Computed values

tetragonal Mo<sub>4</sub>Ir<sub>3</sub>Rh (I4/mmm)
functional: r2SCAN
volume: 14.7 A^3/atom

tetragonal CaZn<sub>3</sub>Te<sub>4</sub> (P-4m2)
functional: r2SCAN
volume: 32.0 A^3/atom

tetragonal Li<sub>2</sub>TlI<sub>3</sub> (P-4m2), under 1 GPa pressure
functional: vdW-DF3-opt1
volume: 31.4 A^3/atom

tetragonal Rb<sub>2</sub>PdF<sub>5</sub> (P4/mmm), biaxially strained by -1.2% in the (100) plane
functional: SevenNet-l3i5 (machine-learned potential)
volume: 20.4 A^3/atom

ZnAlSbTe (R3m), -2% uniaxial strain along [1-100]
functional: PBEsol
volume: 28.3 A^3/atom

chalcopyrite zinc tin arsenide
functional: PET-MAD-S 1.6 (machine-learned potential)
volume: 25.3 A^3/atom
measured: volume = 25.04 Å³/atom (diffraction)

Mg4RhNi (I422)
functional: vdW-DF3-opt2
volume: 17.6 A^3/atom

rhombohedral Cs<sub>4</sub>ZnP<sub>2</sub> (R-3m), biaxially strained by -0.8% in the (0001) plane
functional: SevenNet-l3i5+D3(BJ) (machine-learned potential)
volume: 43.2 A^3/atom

tetragonal AgCuIn<sub>2</sub>S<sub>4</sub> (I-42m)
functional: SevenNet-l3i5 (machine-learned potential)
volume: 23.4 A^3/atom

tetragonal Rb<sub>2</sub>Sc<sub>2</sub>F<sub>4</sub>Br<sub>3</sub>Cl (I4mm), biaxially strained by -1.5% in the (001) plane
functional: MACE-MPA-0 (machine-learned potential)
volume: 25.2 A^3/atom

Ti4Ta3VMn2 (Amm2)
functional: MACE-MPA-0 (machine-learned potential)
volume: 15.4 A^3/atom

rhombohedral Na<sub>2</sub>MgHgF<sub>6</sub> (R3), -0.5% [1-100] uniaxial strain
functional: r2SCAN
volume: 13.2 A^3/atom

rock salt barium oxide
functional: r2SCAN-L
volume: 21.2 A^3/atom

CoNi2Cu3Sn6 (R-3)
functional: SOGGA
volume: 17.2 A^3/atom

tetragonal AuAgCu<sub>2</sub> (I4/mmm)
functional: PBEsol
volume: 14.1 A^3/atom

orthorhombic Mo<sub>2</sub>CuGa (Pmmm)
functional: HSE06
volume: 14.3 A^3/atom

CuAu-ordered GaAlN<sub>2</sub> (P-4m2), under 16 GPa pressure
functional: PBEsol
volume: 10.2 A^3/atom

GaAl5N6 (P3m1), -3% uniaxial strain along [0001]
functional: PBEsol+D3(BJ)
volume: 10.3 A^3/atom

orthorhombic Ge<sub>2</sub>Sn<sub>2</sub>Si<sub>3</sub>C (Amm2)
functional: PBEsol
volume: 21.3 A^3/atom

Cs2Sn2BrCl5 (Cm)
functional: LDA
volume: 30.8 A^3/atom

Sc2O3 (C2/m)
functional: GAM
volume: 12.5 A^3/atom
measured: Sc2O3 (Ia-3): volume = 11.80 Å³/atom (diffraction)

orthorhombic RuC<sub>2</sub> (Immm)
functional: MACE-MPA-0 (machine-learned potential)
volume: 9.5 A^3/atom

tetragonal potassium niobate, -1.5% [001] uniaxial strain
functional: rSCAN
volume: 12.8 A^3/atom
measured: unstrained KNbO3 (P4mm): volume = 12.98 Å³/atom (diffraction)

orthorhombic GeClI (Pnma)
functional: rVV10
volume: 30.6 A^3/atom

tetragonal NiAg<sub>2</sub>Si (I4/mmm)
functional: HSE06
volume: 14.6 A^3/atom

AlNO4 (I-4)
functional: MACE-MPA-0 (machine-learned potential)
volume: 11.3 A^3/atom

monoclinic BaMnSO (P2<sub>1</sub>/m), biaxially strained by -1% in the (010) plane
functional: PBEsol
remark: doubtful: it relaxed to a cell whose proportions differ from the given one's by over 8%
volume: 18.7 A^3/atom

monoclinic InGa<sub>2</sub>AlP<sub>4</sub> (Pm)
functional: HSE06
volume: 21.7 A^3/atom

tetragonal Ti<sub>2</sub>NbBi (P4/mmm)
functional: LAK
volume: 19.9 A^3/atom

cubic MnFe<sub>2</sub>Al (Fm-3m)
functional: r2SCAN
remark: not the ground state
volume: 12.4 A^3/atom

rhombohedral Sr<sub>2</sub>Au<sub>3</sub>Ge (R-3m), biaxially strained by +0.75% in the (0001) plane
functional: PBEsol
volume: 22.1 A^3/atom

tetragonal SrNiSiN (P4/nmm)
functional: PBEsol
volume: 15.2 A^3/atom